Calculated properties

As measured, C13H18N2O7 (P1) has a volume of 9.02 Å³/atom (diffraction). With r2SCAN+rVV10, we obtain for C<sub>13</sub>H<sub>18</sub>N<sub>2</sub>O<sub>7</sub> [#1] a volume of 8.6 Å^3/atom.
With r2SCAN+rVV10, we obtain for Cs<sub>2</sub>RbTbCl<sub>6</sub> [#14] a volume of 35.4 Å^3/atom.
With DFT-r2SCAN, we obtain for Sr<sub>2</sub>PtGa [#11] a volume of 29.0 Å^3/atom.
Calculations on Ca<sub>2</sub>HgSb [#38] with r2SCAN+rVV10 yield a volume of 28.8 Å^3/atom.
With DFT-r2SCAN, we obtain for La<sub>2</sub>Y<sub>3</sub>Sc [#15] a volume of 33.5 Å^3/atom.
Calculations on Rb<sub>2</sub>BiPuO<sub>6</sub> [#225] with r2SCAN+U yield a volume of 16.3 Å^3/atom.
With DFT-r2SCAN, we obtain for K<sub>3</sub>Zn<sub>2</sub>O<sub>4</sub> [#15] a volume of 16.1 Å^3/atom.
With DFT-r2SCAN, we obtain for Sc4V2Al3C3 [C2/c] a volume of 15.1 Å^3/atom.
Calculations on Ba<sub>6</sub>N<sub>3</sub>Te [#11] with r2SCAN+rVV10 yield a volume of 33.0 Å^3/atom.
With DFT-r2SCAN, we obtain for Au<sub>3</sub>Ga<sub>2</sub> [#62] a volume of 18.0 Å^3/atom.
Calculations on AgPu4O12 [P-1] with r2SCAN+U yield a volume of 16.4 Å^3/atom.
Calculations on Y2IrSn6 [Cmmm] with DFT-r2SCAN yield a volume of 24.9 Å^3/atom.
Calculations on AgAu<sub>7</sub>Ga<sub>3</sub> [#12] with DFT-r2SCAN yield a volume of 18.6 Å^3/atom.
Calculations on Ag<sub>2</sub>CdSnS<sub>4</sub> [#6] with r2SCAN+rVV10 yield a volume of 24.4 Å^3/atom.
Calculations on La<sub>3</sub>InSn<sub>3</sub> [#12] with DFT-r2SCAN yield a volume of 30.8 Å^3/atom.
Calculations on Ba2ErCu4O8 [Cmmm] with DFT-r2SCAN yield a volume of 13.3 Å^3/atom.